According to r²SCAN-L, BaAg2HfSe2S2 (space group #5) has a volume of 26.8 Å³ per atom.
At the rev-vdW-DF2 level, Li2HgSiS2Se2 (space group #5) shows an energy of formation of -0.84 eV per atom.
At the DFT (PBEsol) level, CaMg2Au2 (space group #139) shows an energy of formation of -0.60 eV per atom.
According to SCAN+rVV10, ZnIn2TiO6 (space group #146) (-3% uniaxial strain along [0001]) has an energy relative to the unstrained cell of 5.963 meV/atom and a uniaxial stress, positive in tension of -5.105 GPa.
According to r²SCAN+D3(BJ), HfTe (space group #129) has a density of states within about 0.4 eV of the Fermi level of 0.592 states/eV per atom.
According to r²SCAN+rVV10, GaRh3 (space group #139) has a volume of 13.7 Å³ per atom.
According to HISS, L12 Pt3Cu (space group Pm-3m) (remark: doubtful) has a density of states within about 0.4 eV of the Fermi level of 0.499 states/eV per atom.
According to DFT-LDA, VRh (space group #221) has a density of states within about 0.2 eV of the Fermi level of 1.722 states/eV per atom, a mean Fermi velocity of 2.934 10⁵ m/s, a spin polarisation near the Fermi level of 30.60 % and a largest spin moment on one atom of 1.038 μB.
At the DFT (PBEsol) level, TiNbTaN3 (space group #8) shows a mean distance from the Ta site to its 6 nearest neighbours of 2.184 Å.
According to SCAN, ZrRuRhGa (space group #216) (+2.25% shear strain between [110] and [001]) has a computed band gap of 0.00 eV.
At the r2SCAN meta-GGA level, PbMg4S3Se2 (space group C2/m) shows a mean distance from the Mg site to its 6 nearest neighbours of 2.709 Å.
According to LAK, Sc2GaAlN4 (space group P4/mmm) has a computed smallest direct gap of 1.494 eV.
According to WC, 2H-SiGe has an energy relative to the zinc blende structure of 11.48 meV/atom.
According to r2SCAN meta-GGA, Bi2Rh (space group #12) has a volume of 24.9 Å³ per atom. In the lab, Bi2Rh (P21/c) shows a volume of 24.14 Å³/atom (diffraction).
At the PET-OMAD-S (machine-learned potential) level, Sr6Te5Se (space group #12) shows an energy of formation of -1.79 eV per atom.
At the WC+SOC level, YCuAu2 (space group P4/mmm) shows a computed band gap of 0.00 eV.
According to DFT (PBEsol), Ba3Ag2Cd2As4 (space group #164) has a computed band gap of 0.00 eV.
According to r²SCAN+SOC, Ti3Ta3C4N2 (space group #99) has a density of states within about 0.4 eV of the Fermi level of 0.340 states/eV per atom.
At the PET-OMat-S (machine-learned potential) level, Mg2Y3Ag (space group P4/mmm) (remark: without LO-TO splitting) shows a top optical phonon of 220 cm⁻¹.
According to r2SCAN meta-GGA, Hg3Zn3Se4Te2 (space group #8) (at 1 GPa) has a computed band gap of 0.34 eV.
At the SOGGA level, BaTa2O6 (space group #123) shows an energy of formation of -3.01 eV per atom.
According to HSE06 hybrid DFT, TlNaCdSnS4 (space group I-4) has a volume of 27.4 Å³ per atom.
At the PET-OMAD-S+D3(BJ) (machine-learned potential) level, Sr4As2HBr (space group R-3m) shows a lowest optical phonon at the zone centre (negative if imaginary) of 51.03 cm⁻¹.
According to r²SCAN+SOC, Au2Pd2In (space group C2/m) has a density of states within about 0.2 eV of the Fermi level of 0.352 states/eV per atom.